Computed values

MnGa4 (Im-3m)
functional: rVV10
remark: not the ground state
electronic DOS in a window of about ±0.2 eV centered on the Fermi energy: 0.420 states/eV per atom
degree of spin polarisation around E_F: 49.07 %
highest spin moment of any atom: 0.668 Bohr magnetons
measured: ordered moment = 0.8 μB (cubic PtHg4 type, for Mn, 1.5 K, neutron powder diffraction)